DFT results

Compound  Space group  Case  Functional  Remark  Result  measured
Hf5Ni9Si4P3  P-6  -  GGA-PBE  -  V/N 13.5 Å³/atom  -
HfTe2  P63/mmc  -  r²SCAN+rVV10  -  V/N 31.0 Å³/atom  -
ordered W0.25Mo0.75S2  Imm2  -2.25% biaxial strain in the (010) plane  PBE+D3(BJ)  -  strain energy 16.99 meV per atom; average in-plane stress (σxx + σyy)/2 (tensile > 0) -7.045 GPa  -
Ga4SbAs3  P-43m  -  r²SCAN  -  isotropic shear modulus μ (Hill approximation) 43.26 GPa; modulus of elasticity (Hill average) 106.8 GPa; elastic stiffness c11 107.9 GPa; elastic stiffness c12 46.57 GPa; elastic stiffness c44 54.51 GPa  -
LuBiAl2O6  R32  -  SevenNet-0 (machine-learned potential)  -  softest optical mode frequency at q = 0 (negative if unstable) -110.9 cm⁻¹  -
Sr2RuNbO6  P4/mmm  -1.6% biaxial strain in the (110) plane  SevenNet-0 (machine-learned potential)  -  V/N 13.0 Å³/atom  -
Mn2SiO4 (manganese orthosilicate)  I-42m  -  GGA-PBE  not the ground state  net magnetization 1.43 μB/atom  -
Ta3TiC4  Pmmm  +1.5% uniaxial strain along [010]  DFT-LDA  -  V/N 10.6 Å³/atom  -
half-Heusler yttrium platinum bismuthide  -  -  GGA-PBE  without LO-TO splitting  top zone-centre optical mode 155 cm⁻¹  -
Cd2SSe  Pmn21  -  r²SCAN  -  energy relative to the Cm ordering -0.778 meV per atom  -
SrSnO3  Imma  -4.5% biaxial strain in the (001) plane, other dimensions held  PET-OMat-S (machine-learned potential)  -  softest optical mode frequency at q = 0 (negative if unstable) 105.8 cm⁻¹  -
PbS (lead(II) sulfide)  -  two-dimensional crystal  rev-vdW-DF2  -  ionisation energy 4.57 eV  -
BAlNAs  Pmc2_1  on the lattice of BAlNP  GGA-PBEsol  -  θD^el 464.6 K  -
CuAu-ordered GaAs0.5P0.5  P-4m2  -1.5% biaxial strain in the (001) plane  PBE0@PBE  -  calculated band gap 2.34 eV  unstrained GaAs0.5P0.5 (alloy, F-43m): band gap 2.05 eV
Ba2GaSbO6  P4/mmm  -  SevenNet-l3i5 (machine-learned potential)  -  isotropic shear modulus μ (Hill approximation) 84.33 GPa; modulus of elasticity (Hill average) 204.9 GPa; elastic stiffness c11 252.4 GPa; elastic stiffness c12 78.48 GPa; elastic stiffness c13 73.29 GPa; elastic stiffness c33 153.5 GPa  -
MnCoNi6  P4/mmm  -  GGA-PBEsol  -  V/N 10.6 Å³/atom  -
ZnSiO3  Ibam  -  GGA-PBEsol  -  V/N 14.1 Å³/atom  ZnSiO3 (C2/c): volume 11.05 Å³/atom (diffraction)
SnGeSiN4  Pm  -  PET-OMat-S+D3(BJ) (machine-learned potential)  without LO-TO splitting  top zone-centre optical mode 941 cm⁻¹  -
ordered Cd0.75Hg0.25S  P3m1  -  r²SCAN  -  conduction-band effective mass 0.11 m_0  -
ordered W0.5Mo0.5Te2  P-3m1  -  vdW-DF-cx  -  V/N 25.4 Å³/atom  -
HfO2 (hafnia)  P3_121  -  r²SCAN  -  energy difference ΔE vs. the rutile-type polymorph 377.8 meV per atom  -
cubic cadmium sulphide  F-43m  +3% uniaxial strain along [001], other dimensions held  GW (G₀W₀@PBE)  -  calculated minimum direct band gap 1.812 eV  unstrained CdS (sphalerite, F-43m): band gap 2.42 eV (298 K)
Ba2LaSbO6  R-3  +1% biaxial strain in the (0001) plane  GGA-PBE  -  V/N 16.7 Å³/atom  -
zinc-blende SnC  F-43m  -  PET-MAD-S 1.6 (machine-learned potential)  -  V/N 16.1 Å³/atom  -
ordered InP0.75As0.25  Cm  -  GGA-PBEsol  -  shortest bond length from In to its first coordination sphere 2.538 Å; longest In–neighbour distance in the first coordination sphere 2.626 Å  -
chalcopyrite cadmium germanium arsenide  I-42d  -  PET-OMat-S (machine-learned potential)  without LO-TO splitting  top zone-centre optical mode 246 cm⁻¹  highest zone-centre phonon 274 cm⁻¹ (at room temperature, by Raman scattering, on a slice of an ingot)
rock-salt CrN  Fm-3m  -  MACE-MPA-0 (machine-learned potential)  not the ground state  compression modulus 146 GPa  bulk modulus 257 GPa (powder, 300 K, synchrotron X-ray diffraction in a large-volume press)
CuCl (copper(I) chloride)  Fm-3m  -  PET-MAD-S 1.6 (machine-learned potential)  -  ΔEf -0.41 eV/atom  CuCl (zincblende, F-43m): formation enthalpy -134.7 kJ/mol (298 K)
NiSi (nickel monosilicide)  F-43m  -  PET-OMat-S (machine-learned potential)  -  ΔE relative to Pmmn 694.7 meV per atom  -
Sc2GeSnO7  Cm  -  DFT-LDA  -  conduction-band effective mass 0.51 m_0  -
TaVSe5  C2/m  -  GGA-PBE  -  mean first-shell distance ⟨R⟩ for the Se site 2.497 Å  -
Ba2RuSnO6  Fm-3m  -  SevenNet-0 (machine-learned potential)  -  softest optical mode frequency at q = 0 (negative if unstable) 36.06 cm⁻¹  -